DFT results

At the PBEsol+D3(BJ) level, Cs$_3$ClBr$_2$ in P$\bar{6}$m2 shows a c$_{33}$ of 28.95 GPa, a c$_{44}$ of 11.39 GPa, a polycrystalline Poisson's ratio ν (Hill average) of 0.342, a speed of sound (longitudinal, polycrystalline) of 2.397 km s⁻¹, a transverse sound velocity v$_t$ of the polycrystalline aggregate of 1.173 km s⁻¹ and a θ$_D$ from the mean sound velocity of 112.9 K.

According to PBEsol, alpha-BeSO$_4$ has a c$_{33}$ of 91.96 GPa, a c$_{44}$ of 33.65 GPa, a polycrystalline Poisson's ratio ν (Hill average) of 0.114, a speed of sound (longitudinal, polycrystalline) of 5.576 km s⁻¹, a transverse sound velocity v$_t$ of the polycrystalline aggregate of 3.680 km s⁻¹ and a θ$_D$ from the mean sound velocity of 525.7 K.

At the PBEsol level, tetragonal YOCl in P4/nmm shows a c$_{33}$ of 94.87 GPa, a c$_{44}$ of 30.10 GPa, a polycrystalline Poisson's ratio ν (Hill average) of 0.304, a speed of sound (longitudinal, polycrystalline) of 5.409 km s⁻¹, a transverse sound velocity v$_t$ of the polycrystalline aggregate of 2.869 km s⁻¹ and a θ$_D$ from the mean sound velocity of 376.1 K.

At the LDA level, CdI2-type PtSe$_2$ shows a c$_{33}$ of 69.59 GPa and a c$_{44}$ of 43.34 GPa. As measured, PtSe2 (layered, P-3m1) has a C33 of 31.8 GPa (film, low-frequency Raman and coherent phonon spectroscopy).